DFT results

Tersoff (force field) gives 2H-Si0.5Ge0.5 (-3.6% uniaxial strain along [0001], other dimensions held) (remark: without LO-TO splitting) a highest Γ-point phonon frequency of 477 cm^-1. Experimentally, Si0.5Ge0.5 (diamond-type random alloy, Fd-3m) has a highest zone-centre phonon of 490 cm⁻¹ (film, 300 K, Raman scattering). PET-MAD-S 1.6 (machine-learned potential) gives Zr3Ag3Hg2 (Pmm2, #25) (remark: without LO-TO splitting) a highest Γ-point phonon frequency of 191 cm^-1. rigid-ion Morse (force field) predicts that Ba2ZrTiO6 (P4mm, #99) (remark: doubtful; without LO-TO splitting) has a highest Γ-point phonon frequency of 855 cm^-1. r²SCAN gives Tc2Al (I4/mmm, #139) (-2.25% uniaxial strain along [001]) (remark: without LO-TO splitting) a highest Γ-point phonon frequency of 357 cm^-1. SevenNet-0 (machine-learned potential) predicts that Cd3Ga2O6 (R3m, #160) (remark: without LO-TO splitting) has a highest Γ-point phonon frequency of 539 cm^-1. r²SCAN predicts that PtSi (platinum silicide) (Pm-3m, #221) (at 1.5 GPa) (remark: without LO-TO splitting) has a highest Γ-point phonon frequency of 90 cm^-1. DFT-LDA predicts that Na3OCl (Pm-3m, #221) (remark: without LO-TO splitting) has a highest Γ-point phonon frequency of 446 cm^-1. PET-OMAD-S (machine-learned potential) predicts that antifluorite magnesium stannide (remark: without LO-TO splitting) has a highest Γ-point phonon frequency of 210 cm^-1. Experiment gives Mg2Sn (Fm-3m) a highest zone-centre phonon of 221 cm⁻¹ (antifluorite, ceramic, 300 K, Raman spectroscopy). GFN1-xTB (tight binding) predicts that In4SbP3 (P-43m) (remark: without LO-TO splitting) has a highest Γ-point phonon frequency of 326 cm^-1. rev-vdW-DF2 gives ordered W0.5Mo0.5Te2 (P-6m2, #187) (+3% biaxial strain in the (0001) plane) (remark: without LO-TO splitting) a highest Γ-point phonon frequency of 276 cm^-1. GGA-PBE gives rock-salt tin(II) telluride (Fm-3m, #225) (-3% biaxial strain in the (001) plane) (remark: without LO-TO splitting) a highest Γ-point phonon frequency of 52 cm^-1. In the lab, unstrained SnTe (rock salt, Fm-3m) shows a zone-centre TO phonon of 3.2 meV (4 K). GGA-PBEsol predicts that BaAl2B2O7 (R32) (-1.5% biaxial strain in the (0001) plane) (remark: without LO-TO splitting) has a highest Γ-point phonon frequency of 1289 cm^-1.